Simulation summary

r²SCAN gives Hf2Ni5Ir in Pbam a mean atomic volume of 13 Å^3/atom.

r²SCAN gives AuI4NaO12 in P21/c a mean atomic volume of 15 Å^3/atom. When it is measured, the volume is 15.13 Å³/atom (293 K, diffraction).

r²SCAN gives MoV in Cmmm a mean atomic volume of 14 Å^3/atom.

r2SCAN+rVV10 predicts that BiBr6CuK in C2 has a mean atomic volume of 33 Å^3/atom.

r2SCAN+U gives FeNi2O6Pa in R3 a mean atomic volume of 11 Å^3/atom.

r²SCAN predicts that Al4Fe3Pd in P2/m has a mean atomic volume of 13 Å^3/atom.

r²SCAN gives AuGa7Sr2 in P4mm a mean atomic volume of 21 Å^3/atom.

r²SCAN gives YMg2Ir in Pnma a mean atomic volume of 21 Å^3/atom.

r²SCAN gives HfFeCo4 in F-43m a mean atomic volume of 13 Å^3/atom.

r²SCAN predicts that KO13P4Ta in P212121 has a mean atomic volume of 14 Å^3/atom.

r2SCAN+U+rVV10 gives Cl3FFeTl2 in Immm a mean atomic volume of 24 Å^3/atom.

r²SCAN gives Nb2NiRh2 in C2/m a mean atomic volume of 15 Å^3/atom.

r2SCAN+rVV10 predicts that CsCdCmTe3 in Cmcm has a mean atomic volume of 38 Å^3/atom.

r2SCAN+rVV10 gives Ca9N2Sb3 in P-3m1 a mean atomic volume of 25 Å^3/atom.

r2SCAN+U+rVV10 predicts that Na2Co2(C2O4)3·2H2O in P21/c has a mean atomic volume of 11 Å^3/atom. Measurements on it find a volume of 11.28 Å³/atom (293 K, diffraction).

r2SCAN+rVV10 predicts that C16H12CdN10O6 in P-1 has a mean atomic volume of 11 Å^3/atom. Measurements on it find a volume of 11.40 Å³/atom (293 K, diffraction).

r²SCAN gives Ru3Ta2Zn in P4/mmm a mean atomic volume of 15 Å^3/atom.

r²SCAN gives Y6AsP2S3 in C2/m a mean atomic volume of 22 Å^3/atom.

r²SCAN gives Al3Mo12Ni in Pmmm a mean atomic volume of 15 Å^3/atom.

r²SCAN predicts that Hf2N4Ta in Fd-3m has a mean atomic volume of 13 Å^3/atom.

r2SCAN+rVV10 predicts that BaSbSn in P4/nmm has a mean atomic volume of 38 Å^3/atom.

r²SCAN gives La3NiPt in P21/m a mean atomic volume of 27 Å^3/atom.

r²SCAN gives CGa2Mn6N in Fm-3m a mean atomic volume of 12 Å^3/atom.

r²SCAN gives TaNb5Mo6 in Immm a mean atomic volume of 17 Å^3/atom.